DFT results

compound	space group	case	theory	remark	volume [Å³ per atom]	experiment
beta-BBO (barium metaborate)	-	-1% [0001] uniaxial strain	PET-OMat-S (machine-learned potential)	-	14.3	unstrained BaB2O4 (R3c): volume 13.75 Å³/atom (98 K, diffraction)
Ti4CN	#65	-	r2SCAN meta-GGA	-	12.7	-
ZnCuRhHf	#119	-	PET-OMat-S (machine-learned potential)	-	15.2	-
NbKSe3	#221	-	DFT-LDA	-	25.1	-
C4Cl3CoO4Ge	#146	-	HSE06+D3(BJ)	-	19.5	-
Ag2Co3Mo2	#160	-	r2SCAN meta-GGA	-	14.3	-
Os3Ge	#221	-	r2SCAN meta-GGA	doubtful	14.4	-
TiZrThO6	#8	-	r2SCAN+rVV10	-	13.7	-
AlTi2N	#194	-0.8% [0001] uniaxial strain	PET-OMat-S (machine-learned potential)	-	13.2	-
Zn5CaSe6	#12	-	r2SCAN meta-GGA	-	20.5	-
Sc4Co2NiZn	R-3m	+1.5% uniaxial strain along [1-100]	HSE06 hybrid DFT	-	16.1	-
Zn2Ni4HfGe	#123	-	r2SCAN meta-GGA	-	12.8	-
AlBSb2	#160	(10-10) plane strained biaxially by +0.75%	MACE-MPA-0 (machine-learned potential)	-	24.0	-
Ca2PdPt5Al4	Cmmm	-	HSE06 hybrid DFT	-	17.7	-
ordered PbS0.25Se0.25Te0.5	#5	-	GGA-PBEsol	-	30.4	-
CuAu2	#63	-	PET-MAD-S 1.6 (machine-learned potential)	-	15.8	-
PdNb8	#69	-	SCAN+rVV10	-	17.3	-
ordered Ga0.4Al0.6P	#8	-	GFN1-xTB (tight binding)	-	21.8	-
Y6PbGe3Si4	P1	-4.5% biaxial strain in the (001) plane	GGA-PBEsol	-	20.2	-
lacunar spinel GaNb4S8	-	-	GGA-PBEsol	-	18.7	volume 19.15 Å³/atom (50 K, diffraction)
LuScP2	R-3m	-	WC	-	19.1	-
FeCu2GeSe4	#31	-	r2SCAN meta-GGA	not the ground state	21.7	-
FeMnNbZr	#216	-	DFT-LDA	-	14.1	-
WVHf2C4	#12	-	DFT-LDA	-	10.6	-
AlMn3Cr2	#123	P = 5 GPa	r2SCAN meta-GGA	-	11.0	-
PtCoCaSi2	#119	-	GGA-PBEsol	-	15.7	-
VMoCr2N4	#156	P3m1-type order, 9% pairs of dissimilar atoms	r2SCAN meta-GGA	-	8.7	-
HgLi2GeS3Se	#1	P1-type order, 67% pairs of dissimilar atoms	HSE06 hybrid DFT	-	22.4	-
zinc antimonate (ZnSb2O6)	#12	P = 15 GPa	PET-OMat-S (machine-learned potential)	-	11.3	ZnSb2O6 (P42/mnm) at ambient pressure: volume 11.19 Å³/atom (diffraction)
strontium dioxide (SrO2)	#139	-	HSE06 hybrid DFT	-	14.1	volume 13.76 Å³/atom (diffraction)
CaN6	#11	-	r2SCAN meta-GGA	-	12.9	-
C6H8O4	#1	-	r2SCAN+D3(BJ)	-	8.7	volume 9.21 Å³/atom (293 K, diffraction)